HgZn2Se3 (space group Cc) by r2SCAN+rVV10 (remark: doubtful: it includes the strain energy of another functional's geometry) -> formation energy per atom -0.61 eV atom⁻¹
Mg2 Pt1 Si1 Sr1 (space group I4mm) by GGA-PBEsol -> formation energy per atom -0.59 eV atom⁻¹
Ge1 S2 Se4 Sn2 (space group C2/m), ultrathin sheet, layer count 1 by SCAN+rVV10 (remark: doubtful: it includes the strain energy of another functional's geometry) -> formation energy per atom -0.25 eV atom⁻¹
Ca2 Ge1 O6 Si1 (space group Fm3̄m) by DFT-LDA -> formation energy per atom -2.96 eV atom⁻¹
Ag2CuSnTe4 (space group I-42m) by DFT-LDA (remark: doubtful: it includes the strain energy of another functional's geometry) -> formation energy per atom 0.05 eV atom⁻¹
Ag3 Al1 La1 (space group I4mm) by PET-OMAD-S (machine-learned potential) (remark: doubtful: it relaxed to a cell whose proportions differ from the given one's by over 8%) -> formation energy per atom -0.23 eV atom⁻¹
Fe3 Ni1 Pt2 (space group P4/mmm) by vdW-DF-cx (remark: doubtful: it includes the strain energy of another functional's geometry) -> formation energy per atom -0.13 eV atom⁻¹
C2 Mn2 Sc1 (space group Fddd) by r2SCAN meta-GGA -> formation energy per atom -0.29 eV atom⁻¹
Li4 S6 Si1 Sn1 (space group P1) by HSE06 hybrid DFT -> formation energy per atom -1.07 eV atom⁻¹
Ca1 Cl2 Cs2 I2 (space group I4/mmm) by HSE06 hybrid DFT -> formation energy per atom -2.13 eV atom⁻¹
kyanite (Al₂SiO₅) by vdW-DF-cx (remark: doubtful: it includes the strain energy of another functional's geometry) -> formation energy per atom -3.14 eV atom⁻¹ [experimental value: formation enthalpy -2593.7 kJ/mol (kyanite, 298 K)]
Ag1 Pd8 Te2 (space group C2/m) by DFT-LDA (remark: doubtful: it includes the strain energy of another functional's geometry) -> formation energy per atom -0.20 eV atom⁻¹
Mg3Cd5Si4 (space group P-43m) by SCAN -> formation energy per atom 0.05 eV atom⁻¹
SrCa4Ag2 (space group P21/m) by r2SCAN meta-GGA -> formation energy per atom -0.16 eV atom⁻¹
S1 Se5 Sn2 Ta1 (space group Cm), ultrathin sheet, layer count 1 by rVV10 -> formation energy per atom -0.38 eV atom⁻¹
Cu4 Hf1 Y1 (space group P4/mmm) by r2SCAN meta-GGA -> formation energy per atom -0.13 eV atom⁻¹
Au1 In4 Pd1 Sr2 (space group Amm2) by MACE-MPA-0 (machine-learned potential) -> formation energy per atom -0.58 eV atom⁻¹
Sb1 Ti1 (space group P2₁3) by HSE06 hybrid DFT -> formation energy per atom -0.57 eV atom⁻¹ [experimental value: Sb1 Ti1 (P63/mmc): formation enthalpy -126.6 kJ/mol (powder, 298 K, high-temperature direct synthesis calorimetry)]
Au2 In2 Sn1 (space group P3̄m1) by rev-vdW-DF2 (remark: doubtful: it includes the strain energy of another functional's geometry) -> formation energy per atom -0.11 eV atom⁻¹
Ni1 Si1 Zr1 (space group I4/mmm) by GGA-PBEsol -> formation energy per atom -0.90 eV atom⁻¹
S8 Sb4 Si1 (space group F4̄3m) by HSE06 hybrid DFT -> formation energy per atom -0.30 eV atom⁻¹
Cd5 Hg1 O6 (space group C2/m) by r2SCAN+D4 (remark: doubtful: it includes the strain energy of another functional's geometry) -> formation energy per atom -1.13 eV atom⁻¹
N4 Nb2 V1 Zr1 (space group Imm2) by GGA-PBEsol -> formation energy per atom -1.40 eV atom⁻¹
Ge4 Ti1 V4 Zr1 (space group P4/m) by GGA-PBEsol -> formation energy per atom -0.43 eV atom⁻¹
Ir4 Ni1 (space group I4/m) by HSE06 hybrid DFT (remark: doubtful: it includes the strain energy of another functional's geometry) -> formation energy per atom 0.07 eV atom⁻¹
Au3 In1 (space group Fm3̄m) by r2SCAN meta-GGA -> formation energy per atom -0.10 eV atom⁻¹
In1 Se2 Y1 (space group R3m) by r2SCAN meta-GGA -> formation energy per atom -1.50 eV atom⁻¹
Au1 Hf2 Ni2 (space group P4/mbm) by HSE06 hybrid DFT (remark: doubtful: it includes the strain energy of another functional's geometry) -> formation energy per atom -0.60 eV atom⁻¹
Ca1 Y1 Zn4 (space group Immm) by HSE06 hybrid DFT (remark: doubtful: it includes the strain energy of another functional's geometry) -> formation energy per atom -0.32 eV atom⁻¹
H2 Rb2 Te1 (space group C2/c) by r2SCAN+D3(BJ)-ATM+SOC (remark: doubtful: it includes the strain energy of another functional's geometry) -> formation energy per atom -0.74 eV atom⁻¹
Cd3 S2 Te1 (space group C2/c) by WC (remark: doubtful: it includes the strain energy of another functional's geometry) -> formation energy per atom -0.41 eV atom⁻¹
Y4SbBi3 (space group P2/c) by optB86b-vdW (remark: doubtful: it includes the strain energy of another functional's geometry) -> formation energy per atom -1.03 eV atom⁻¹